Simulation summary

Compound; Symmetry; System; experimental value; Method; Remark; Valence band maximum below the vacuum level [eV]
stishovite (silica); -; (100) facet, slab thickness = 4.2 Å; SiO2 (amorphous): ionisation energy 9.4 eV; DFT-PBEsol; -; 8.84
matlockite-type BaClF(100) slab; P4/nmm, tetragonal; slab thickness = 4.4 Å; -; DFT-PBE; -; 7.38
ordered Hf0.5Ti0.5S2(010) slab; Pc, monoclinic; slab thickness = 6.2 Å; -; DFT-r2SCAN; -; 6.90
germanium telluride; -; two-dimensional (2D) nanosheet; -; PW91; -; 4.31
4H-germanium(0001) slab; P63/mmc, hexagonal; H-terminated 20.0 Å slab; -; DFT-HSE06; -; 4.63
wurtzite beryllium oxide(11-20) slab; -; slab thickness = 8.1 Å; -; DFT-PBE; -; 7.09
AgF2Li(100) slab; Pmn21, orthorhombic; slab thickness = 4.7 Å; -; rSCAN; -; 6.20
ordered Sn0.5Si0.5C(11-20) slab; P3m1, trigonal; slab thickness = 5.0 Å; -; DFT-PBEsol; -; 4.72
HfSSe; P3m1, trigonal; two-dimensional (2D) nanosheet, 1-layer; -; PW91; -; 5.88
ordered Ga0.5Al0.5N(110) slab; P4/mmm, tetragonal; slab thickness = 10.4 Å; -; rSCAN; -; 4.52
AgBP2S6; C2, monoclinic; two-dimensional (2D) nanosheet, 1-layer; -; PW91; -; 5.58
HfPt2SSe5; Cm, monoclinic; two-dimensional (2D) nanosheet, 1-layer; -; DFT (LDA); doubtful; 5.61
barium tellurite(001) slab; P21/m, monoclinic; slab thickness = 6.8 Å; -; DFT-PBEsol; -; 5.16
alpha-germanium selenide; Pnma, orthorhombic; two-dimensional (2D) nanosheet, 1-layer; GeSe (orthorhombic (GeS-type, Pnma)): ionisation energy 5.47 eV (photoemission); DFT (LDA); -; 4.38
AuInSeTe(11-20) slab; R3m, rhombohedral; slab thickness = 4.5 Å; -; DFT-PBE; -; 5.60
AlGaS3(010) slab; Cc, monoclinic; slab thickness = 9.6 Å; -; PW91; -; 6.23
cubic double perovskite BYNO(110) slab; -; slab thickness = 11.9 Å; -; HSE06@PBE; -; 6.39
AsCrS4; -; two-dimensional (2D) nanosheet; -; DFT-r2SCAN; not the ground state; 6.29
3R-molybdenum diselenide; -; two-dimensional (2D) nanosheet, 2 layers thick; -; PBE0@PBE; doubtful; 5.60
As3Ga4InSb2(010) slab; Cm, monoclinic; slab thickness = 6.3 Å; -; DFT (LDA); -; 4.91
cotunnite (PbCl2); Pnma; (010) surface, 4.5 Å film; -; DFT-r2SCAN; -; 7.51
cubic potassium hexafluorosilicate(110) slab; Fm-3m, cubic; slab thickness = 5.7 Å; -; DFT-r2SCAN; -; 8.71
Ba2ClP(11-20) slab; R-3m, rhombohedral; slab thickness = 9.2 Å; -; DFT-r2SCAN; -; 3.01
AsGePZn(11-20) slab; R3m, rhombohedral; slab thickness = 8.0 Å; -; DFT-PBEsol; -; 4.96
InN4Sc2Y(100) slab; I-4m2, tetragonal; slab thickness = 6.9 Å; -; DFT-PBEsol; -; 3.76
alpha-gallium nitride(10-10) slab; -; slab thickness = 11.0 Å; "GaN (P63mc): ionisation energy 7.5 eV (p-type; sum of electron affinity and band gap)"; HSE06@PBE; -; 6.54
sodium bismuth sulfide(11-20) slab; R-3m, rhombohedral; slab thickness = 8.0 Å; -; DFT-PBE; -; 4.74
wurtzite zinc selenide(11-20) slab; -; slab thickness = 11.9 Å; ZnSe (F-43m): ionisation energy 6.7 eV (sum of band gap and electron affinity); DFT-PBEsol; -; 5.75
HfO4Sn(001) slab; P21/c, monoclinic; slab thickness = 10.8 Å; -; PBE0@PBE; -; 8.39
ordered Hf0.5Zr0.5O2(100) slab; I-4m2, tetragonal; slab thickness = 6.0 Å; -; DFT-PBE; -; 6.61
potassium aluminum molybdate(10-10) slab; P-3m1, trigonal; slab thickness = 9.7 Å; -; HSE06@PBE; -; 7.64
ordered In0.5Ga0.5As(11-20) slab; P3m1, trigonal; slab thickness = 4.2 Å; -; DFT-PBE; -; 5.40